1. NaBr (#194), initially wurtzite: AM05 formation energy -1.56 eV/atom; vs experimental value: NaBr (Fm-3m): formation enthalpy -361 kJ/mol (compiled standard enthalpy)
2. ordered Ge0.1Si0.9 (#119): PET-OMAD-S (machine-learned potential) formation energy 0.00 eV/atom
3. CaTl2Sn (P4/mmm): AM05 formation energy -0.33 eV/atom
4. Ca3TbMn4O12 (#6): PBE+U mean atomic volume 11.0 Å3/atom
5. ordered In0.75Ga0.25Se0.5S0.5 (#156): LDA (remark: doubtful: it includes the strain energy of another functional's geometry) formation energy -0.53 eV/atom
6. LiBiO3 (#161): PBEsol (remark: doubtful) static k value 18.1
7. GdGa2AlO6 (Cm): MACE-MPA-0 (machine-learned potential) bulk modulus 128 GPa
8. LaYO3 (#156), -1.2% [1-100] uniaxial strain: PBEsol calculated bandgap energy 3.94 eV
9. ZrNbCN (#123), -1% [001] uniaxial strain: CHGNet 0.3.0 (machine-learned potential) mean atomic volume 11.9 Å3/atom
10. CaF2-type CoSi2: revPBE mean atomic volume 13.1 Å3/atom; vs experimental value: volume 12.87 Å³/atom (diffraction)
11. InScB2S6 (#148): revTPSS formation energy -0.76 eV/atom
12. SrSnO3 (#74), under biaxial strain of +1.5% in the (001) plane: PBE mean atomic volume 14.0 Å3/atom; vs experimental value: unstrained SrSnO3 (Pnma): volume 13.07 Å³/atom (diffraction)
13. ordered W0.75Mo0.25Se2 (#187): GFN1-xTB (tight binding) (remark: doubtful) electron band mass 0.92 m0
14. Bh CoPt (#187): WC DOS within ~0.2 eV of E_F 0.970 states/eV per atom, mean Fermi velocity ⟨v_F⟩ 3.808 10⁵ m/s, spin polarization near the Fermi level -62.89 %, maximum spin magnetic moment on a single atom 1.923 μB; vs experimental value: CoPt (P4/mmm): ordered moment 1.7 μB (powder, for Co, neutron diffraction)
15. Ga2AlN3 (#71), -1% [001] uniaxial strain: HSE06@PBE calculated smallest direct gap 2.804 eV; vs experimental value: Ga2AlN3 (alloy, P63mc): band gap 4.09 eV (film, photoluminescence peak)
16. RuCoPdSi6 (#156): PET-OMat-S (machine-learned potential) bulk modulus 147 GPa
17. Ni2Cu3 (I4/mmm), +3% uniaxial strain along [110], other dimensions held: r²SCAN (remark: doubtful) DOS within ~0.2 eV of E_F 0.745 states/eV per atom
18. ordered Sr0.5Ca0.5O (#166): LDA bulk modulus 115 GPa
19. NiFe (#187), [1-100]–[0001] shear strain: +3%: TPSS DOS within ~0.2 eV of E_F 0.835 states/eV per atom, mean Fermi velocity ⟨v_F⟩ 3.391 10⁵ m/s, spin polarization near the Fermi level -55.44 %, maximum spin magnetic moment on a single atom 2.457 μB; vs experimental value: unstrained NiFe (alloy, Fm-3m): ordered moment 2.6 μB (for Fe, neutron diffuse scattering)
20. TaS2, isolated sheet, +3.2% in-plane biaxial strain: PET-MAD-S 1.6 (machine-learned potential) energy relative to the unstrained structure 16.90 meV/atom, mean normal membrane stress (tension positive) 2.649 N/m
21. Na6Ti2MnF18 (#164): r²SCAN magnetic moment 0.11 Bohr magnetons per atom
22. SnSSe, isolated sheet: PBE electron affinity χ 5.31 eV
23. SnSi2Ge3 (#9), under biaxial strain of +0.75% in the (001) plane: r²SCAN lattice parameter along the a axis 7.059 Å, b lattice parameter 12.25 Å, c-axis length 6.985 Å, volumetric mass density 4.579 g/cc, average nearest-neighbor distance 2.442 Å, minimum distance from Sn to its nearest neighbors 2.604 Å
24. AlB5As6 (#189): PBE+D3(BJ) (remark: doubtful: the gap is so narrow that the bands may be inverted) m_h* (harmonic average over directions) 0.368 m0
25. LaCu2AlO4 (#12), under an applied pressure of 5 GPa: PBEsol electron band mass 0.52 m0
26. ordered WS0.75Se1.25 (#156), under biaxial strain of +1% in the (0001) plane: PBE+D3(BJ) mean atomic volume 19.2 Å3/atom
27. MnNiF4 (#65), under biaxial strain of +2% in the (001) plane: PET-OMat-S (machine-learned potential) energy relative to the unstrained structure 4.352 meV/atom, ⟨σ_∥⟩ (tension positive) 2.696 GPa
28. tetragonal ZrO2: r²SCAN electron band mass 0.83 m0
29. ordered MgS0.5Se0.5 (#115): SevenNet-0 (machine-learned potential) bulk modulus 49 GPa
30. Ti2CN (#12): r²SCAN mean atomic volume 9.8 Å3/atom
31. Ge3Sn3N8 (Pm), +1% uniaxial strain along [001]: PBE lattice parameter along the a axis 8.483 Å, b lattice parameter 3.284 Å, c-axis length 8.625 Å, volumetric mass density 5.456 g/cc, average nearest-neighbor distance 1.915 Å, minimum distance from N to its nearest neighbors 1.858 Å
32. Ca2FeCoO5 (#9): PBE+U maximum spin magnetic moment on a single atom 4.150 μB